Compound, Symmetry, System, Theory, Remark, Result, expt.
InGaAlP3, P3m1, -, PET-OMat-S (machine-learned potential), -, atomic volume 22.6 Å³ per atom, -
Ni4B3, C2/c, +2% biaxial strain in the (001) plane, r²SCAN, -, atomic volume 8.5 Å³ per atom, unstrained Ni4B3 (C2/c): volume 8.52 Å³/atom (diffraction)
PtCuAl, Imma, -, EAM (force field), doubtful: it relaxed to a cell whose proportions differ from the given one's by over 8%, atomic volume 14.4 Å³ per atom, -
In5GaSb6, Pm, +2.4% uniaxial strain parallel to [010], PBEsol, -, atomic volume 34.0 Å³ per atom, -
Ga4PAsSb2, Pm, "+2.4% [100] uniaxial strain, lateral dimensions fixed", r²SCAN, -, strain energy 4.369 meV per atom; σ_uniaxial (tensile > 0) 2.436 GPa, -
2H-Ge, -, -, PBE, -, atomic volume 24.2 Å³ per atom, Ge (Fd-3m): volume 22.63 Å³/atom (diffraction)
K2Hg2BiSb, P-6m2, -, LDA, -, calculated band gap Eg 0.00 eV, -
CaH2GeO4, I-42d, under an applied pressure of 9 GPa, r²SCAN, doubtful: two programs disagree under PBEsol, minimum first-shell distance around Ge 1.744 angstrom; distance from germanium to the furthest atom in its first coordination sphere 1.744 angstrom, -
Nd2FeO4, I4/mmm, -, PBEsol+U, doubtful, electronic DOS in a window of about ±0.2 eV centered on the Fermi energy 0.483 states/eV per atom; spin polarization near the Fermi level 11.13 %, -
MoGeSi, P4/mmm, (001) plane strained biaxially by -0.75%, PBEsol, -, perpendicular strain ε⊥ along the (001) normal 0.334 %, -
HfTa3Nb2N6, P3m1, -, PBEsol, -, E_form -1.23 eV per atom, -
ScTe2Sb3Se, R3m, "(10-10) in-plane biaxial strain of -3%, no out-of-plane cell relaxation", PET-OMat-S (machine-learned potential), -, strain energy 17.90 meV per atom; mean in-plane stress (negative in compression) -3.629 GPa, -